DFT results

Zn3TeS2 (Cc, No. 9)
functional: r2SCAN+rVV10, without spin-orbit coupling, averaged at 300 K, over all directions
average hole effective mass: 0.64 m_e

Cu16NbP15N32 (I-4), pH: 7
functional: a Pourbaix diagram (r2SCAN, with tabulated energies of ions and oxides)
thermodynamic driving force for aqueous decomposition at pH 7 and a potential of 1.23 V: 2.81 eV per atom
dissolved plus gaseous atom fraction on an O- and H-free basis (pH = 7, E = 1.23 V): 73 %
volume ratio of oxygen-containing solid products to the parent phase at pH 7 and 1.23 V: 0.6

Ga2AgLiS4 (I-4, No. 82)
functional: HSE06
calculated smallest direct band-gap energy Eg,dir: 3.20 eV
calculated band gap with SOC: 3.20 eV
density: 3.80 g cm⁻³
energy above the lowest-energy combination of other phases: -1 meV atom⁻¹

AgSr4Ba11O16(100) surface (I4/mmm, No. 139)
functional: r2SCAN
surface energy σ: 0.41 J m⁻²

WNb12O33 (C2, No. 5), point defect Cr_Nb
functional: r2SCAN, against HSE06's band edges
donor ionization energy: 1.94 eV
acceptor level above the VBM: 2.18 eV
distance of the deepest charge transition level from the closer band edge: 1.50 eV
defect emission peak energy: 0.86 eV
classical capture barrier height in the configuration coordinate diagram: 0.17 eV

Fe7Ga (I4/mmm)
functional: r2SCAN
mean energy for a set of vacant lattice sites: 1.75 eV

K2S (P6_3/mmc, No. 194)
functional: r2SCAN+rVV10
ΔHf: -1.23 eV per atom
experimental value: K2S (Fm-3m): formation enthalpy -380.6 kJ/mol (powder, 298.15 K, National Bureau of Standards selected value from evaluated thermochemical measurements)

VMg2N3 (Cmc2_1, No. 36)
functional: r2SCAN
B0: 136 GPa

AgAuO2 (P21/c)
functional: r2SCAN
modulus of elasticity in shear: 21 GPa
Young's modulus E: 58 GPa

Al4Co (Imma, No. 74)
functional: r2SCAN
modulus of elasticity in shear: 62 GPa
Young's modulus E: 156 GPa

tetragonal BaTiO3 (P4mm)
functional: r2SCAN
r2SCAN high-frequency relative permittivity: 5.34
experimental value: electronic permittivity 5.8 (from n squared)

SrMg6Zn2 (P4/mmm)
functional: r2SCAN+rVV10
equilibrium crystal shape (ECS) elongation: 1.01
degree of flatness of the equilibrium particle shape: 1
mean specific surface energy of the Wulff polyhedron: 0.824 J m⁻²
E_f of a 5 nm nanoparticle: 0.052 eV per atom
sphericity Ψ of the equilibrium particle shape: 0.93

Bi5MnNd3 (P6_3/mcm, No. 193)
functional: r2SCAN+rVV10
modulus of elasticity in shear: 18 GPa
Young's modulus E: 50 GPa

MgMnZr2O6 (R3)
functional: r2SCAN+U
density: 4.97 g cm⁻³
energy above the lowest-energy combination of other phases: 56 meV atom⁻¹

VO (C2/m, No. 12)
functional: r2SCAN
calculated band-gap energy: 0.00 eV

elpasolite-type N2H8NaInF6
functional: r2SCAN
average volume per atom: 8.8 A^3/atom